| Compound | Space group | System | Method | Remark | m_e* [m₀] | experiment |
|---|---|---|---|---|---|---|
| ordered W₀.₂₅Mo₀.₇₅S₁.₅Se₀.₅ | Cm, monoclinic | at 6 GPa | PBE+D3(BJ) | doubtful | 0.46 | - |
| Mg₃Cd₃SeTe₅ | P3m1, trigonal | - | PBE | - | 0.12 | - |
| SnSi₅C₆ | C2, monoclinic | +0.8% biaxial strain in the (100) plane | r²SCAN | - | 0.29 | - |
| wurtzite indium(III) phosphide | - | - | PBE | - | 0.04 | InP (P63mc): electron mass 0.078 m_e (nanostructure, along c, magneto-photoluminescence up to 29 T) |
| Ga2Al2PAs3 | P-4m2 | -1% biaxial strain in the (001) plane | LDA | - | 0.10 | - |
| Ba2ZrTiO6 | Pmm2 | +0.75% uniaxial strain along [001] | WC | - | 0.68 | - |
| Na₂NiF₆ | Fm3̄m, cubic | - | PBEsol | - | 1.67 | - |
| t-zirconium oxide | - | - | PBEsol | - | 0.76 | - |
| Mg2Zn3S4Se | R3m | +3% uniaxial strain along [11-20] | PBE | - | 0.18 | - |
| Al₂GaN₃ | I4/mmm, tetragonal | - | PBEsol | - | 0.46 | - |
| ordered Mg₀.₅Hg₀.₅In₂S₄ | F4̄3m, cubic | - | LDA | - | 0.08 | - |
| GaAl₅PAs₅ | Cm, monoclinic | on the lattice of InAl5PAs5 | PBEsol | doubtful | 0.33 | - |
| HfMoO₅ | Pm, monoclinic | +3% uniaxial strain along [100] | PBE | doubtful | 0.71 | - |
| CdGa₂GeN₄ | I4̄, tetragonal | -1.5% biaxial strain in the (001) plane | WC | - | 0.13 | - |
| HfGeSi₂O₈ | Cmm2, orthorhombic | - | PBEsol | - | 0.43 | - |
| HfGe₂SiO₈ | P3, trigonal | - | PBE | - | 0.86 | - |